[PBEsol] monoclinic Ga3Al3P4As2 [Pm, #6], neutral vacant aluminum site (Va_Al) (site 3 of 3), 24 atoms per supercell, pure elements as reference (remark: doubtful): formation energy = 4.32 eV
[PET-OMAD-S (machine-learned potential)] orthorhombic Y2ScAu [Imm2, #44]: shear modulus (Hill average) = 30.04 GPa, Young's modulus (Hill average) = 76.90 GPa, Poisson's ratio (Hill average) = 0.280, longitudinal speed of sound in a polycrystal = 3.729 km/s, transverse speed of sound in a polycrystal = 2.061 km/s, elastic Debye temperature = 234.9 K
[HSE06] rhombohedral K4BeAs2 [R-3m, #166]: computed widest gap near the Fermi level = 1.557 eV, computed gap between filled and empty levels = 1.557 eV
[r2SCAN] Fe2Hf3Si4 [C2/m], (010) surface, 5.8 Å film: mean distance to the nearest neighbour = 2.445 Å, distance between the film's outermost nuclei = 4.234 Å, shortest distance between two atoms = 2.293 Å
[r2SCAN] orthorhombic ordered Ba0.5Ca0.5Pd5 [Pmmm, #47], neutral barium self-interstitial (Ba_i), 24-atom host supercell: density of states within about 0.4 eV of the Fermi level = 0.734 states/eV per atom
[r2SCAN+rVV10] (110) monoclinic Pb2Ti3O8 surface [C2/m, #12], 5.3 Å thick film: ionization potential = 5.84 eV
[HSE06] rhombohedral La2MnIr3 [R-3m, #166], neutral vacant manganese site (Va_Mn), 24 atoms per supercell, pure elements as reference (remark: doubtful: it includes the strain energy of another functional's geometry): formation energy = 1.94 eV
[PBEsol] (001) orthorhombic Pd8CuGe2 surface [Immm, #71], 11.5 Å thick film: density of states within about 0.2 eV of the Fermi level = 0.569 states/eV per atom
[PET-OMat-S (machine-learned potential)] monoclinic PbSnMgSe3 [C2, #5]: volume = 26.5 Å³ per atom
[PBEsol] VMo4 [C2/m] (remark: without LO-TO splitting): highest zone-center phonon frequency = 267 cm⁻¹
[HSE06] (110) tetragonal Ti3W2Zn surface [P4/mmm, #123], 9.0 Å thick film (remark: doubtful: it includes the strain energy of another functional's geometry): surface energy = 2.45 J/m²
[r2SCAN] rhombohedral nickel [R-3m, #166]: net magnetic moment = 0.71 μB per atom [measured: Ni (Fm-3m): saturation moment per atom 0.606 μB (extrapolated to 0 K)]
[HSE06] (010) monoclinic Y3Sc7 surface [C2/m, #12], 7.0 Å thick film: density of states within about 0.2 eV of the Fermi level = 1.427 states/eV per atom
[PET-OMAD-S (machine-learned potential)] orthorhombic Sc4BiSe3 [Pmmm, #47], neutral bismuth-on-selenium antisite defect (Bi_Se) (site 1 of 2), 32 atoms per supercell, pure elements as reference: formation energy = 2.36 eV
[optB88-vdW] chalcopyrite CuBS2, selenium incorporated on the boron sublattice (Se_B), 1 in every 10 substituted: computed widest gap near the Fermi level = 0.744 eV, computed gap between filled and empty levels = 0.060 eV [measured: CuBS2 (I-42d): optical gap 3.61 eV (at an unstated temperature, by diffuse reflectance, on a powder)]
[PET-MAD-S 1.6+D3(BJ) (machine-learned potential)] GaAl4BP6 [Cm]: formation energy = -0.52 eV per atom
[r2SCAN] orthorhombic CaZrO3 [Pnma], (001) surface, 8.3 Å film: electron affinity = 1.87 eV
[r2SCAN-L] (001) orthorhombic V3B3C surface [Cmcm, #63], 7.4 Å thick film: density of states within about 0.2 eV of the Fermi level = 0.546 states/eV per atom
[HSE06] scheelite-type cesium pertechnetate [I4_1/a, #88]: volume = 22.0 Å³ per atom
[HISS] (001) orthorhombic MnNi5Zn6 surface [Immm, #71], 16.9 Å thick film: net magnetic moment = 0.32 μB per atom
[HSE06] orthorhombic ordered TiSi0.5Ge1.5 [C222, #21], neutral germanium-on-silicon antisite defect (Ge_Si), 36-atom host supercell: density of states within about 0.4 eV of the Fermi level = 0.296 states/eV per atom
[PBEsol] monoclinic ordered In0.875Ga0.125As0.875Sb0.125 [Cm, #8], neutral vacant indium site (Va_In) (site 4 of 5), 32 atoms per supercell, pure elements as reference: formation energy = 2.85 eV
[r2SCAN+D3(BJ)] rhombohedral In3Te4 [R-3m, #166], titanium incorporated on the indium sublattice (Ti_In) (site 2 of 2), 1 in every 12 substituted: density of states within about 0.4 eV of the Fermi level = 0.290 states/eV per atom
[LDA+U] orthorhombic copper germanate [Pmma, #51], sulfur incorporated on the oxygen sublattice (S_O) (3-fold site), 1 in every 18 substituted (remark: not the ground state; doubtful): net spin moment of the cell = 0.000 μB, largest spin moment on one atom = 0.701 μB